- SrBi2S4 (R-3m, No. 166), Pb-for-Bi substitution, sublattice concentration 1/8: HSE06+D3(BJ) calculated max. energy gap near EF 1.219 eV, calculated HOMO-LUMO gap 0.397 eV, net spin magnetization integrated over the cell 1 Bohr magnetons, max. atomic spin moment ms 0.186 Bohr magnetons
- 2H epsilon-gallium selenide, Pt-for-Se substitution (site 2 of 2), sublattice concentration 1/16: PBEsol calculated max. energy gap near EF 0.762 eV, calculated HOMO-LUMO gap 0.762 eV [lab value: undoped GaSe (P-6m2): band gap = 2.03 eV (300 K, quoted from Bube 1960)]
- stibnite Sb2S3 (Pnma), Au substituting for Sb (5-fold site), 1 in 16: PBEsol calculated max. energy gap near EF 0.513 eV, calculated HOMO-LUMO gap 0.513 eV [lab value: undoped Sb2S3 (Pnma): band gap = 1.63 eV (300 K, direct)]
- ScAgTe2 (R3m, No. 160), neutral Sc-on-Ag antisite defect, supercell of 28 atoms: HSE06 calculated max. energy gap near EF 1.127 eV, calculated HOMO-LUMO gap 0.000 eV